Within CHGNet 0.3.0 (machine-learned potential), Ga₆AlSb₇ in #44 (pressure: 6 GPa) is found to have a cell volume per atom of 26.8 A^3/atom.
Pb₂ZrSnO₆ in #25 was studied in LDA, where its cell volume per atom equals 13.7 A^3/atom.
Within PBEsol, ScGeSbTe₄ in #119 is found to have a cell volume per atom of 29.4 A^3/atom.
Within LDA, HfPtS₄ in #10 is found to have a cell volume per atom of 18.9 A^3/atom.
CdZnGe₄O₁₀ in #38 (under biaxial strain of -0.8% in the (001) plane) was studied in PET-OMAD-S+D3(BJ) (machine-learned potential) (remark: doubtful: it relaxed to a cell whose proportions differ from the given one's by over 8%), where its cell volume per atom equals 11.1 A^3/atom.
Experimentally, unstrained SiO2 (P3121) has a volume of 12.62 Å³/atom (diffraction). alpha-quartz SiO₂ in #154 (under uniaxial strain of +0.75% in the [0001] direction) was studied in MACE-MPA-0 (machine-learned potential), where its cell volume per atom equals 13.4 A^3/atom.
Within PBE, NaLaS₂ in #166 is found to have a cell volume per atom of 26.0 A^3/atom.
Within PBE, FeTi₂CSn in #123 (remark: not the ground state) is found to have a cell volume per atom of 14.2 A^3/atom.
Measurements on unstrained SiC (P63mc) find a volume of 10.34 Å³/atom (diffraction). Within PET-OMAD-S (machine-learned potential), 2H-SiC in #186 (under biaxial strain of +1% in the (0001) plane) is found to have a cell volume per atom of 10.6 A^3/atom.
When InAs (F-43m) is measured, the volume is 27.79 Å³/atom (diffraction). Within PBE, wurtzite InAs in P63mc is found to have a cell volume per atom of 29.6 A^3/atom.
NiZn₅O₆ in #156 was studied in rigid-ion Morse (force field), where its cell volume per atom equals 11.7 A^3/atom.
Within PBEsol, Au₂CuSn₃ in #194 (under biaxial strain of -0.75% in the (0001) plane) is found to have a cell volume per atom of 20.8 A^3/atom.
Within PBE+D3(BJ), AuCuSn₂ in #58 (under biaxial strain of -1.5% in the (100) plane) is found to have a cell volume per atom of 20.7 A^3/atom.
Rb₈SnGeS₈ in #216 was studied in MACE-MPA-0 (machine-learned potential), where its cell volume per atom equals 33.9 A^3/atom.
In experiments on Pb2SO5 (C2/m), the volume is 15.39 Å³/atom (diffraction). Within PET-OMAD-S (machine-learned potential), lanarkite (Pb₂SO₅) is found to have a cell volume per atom of 15.5 A^3/atom.
Within PBEsol, Sn₂SSe in #166 (pressure: 0.5 GPa) is found to have a cell volume per atom of 24.7 A^3/atom.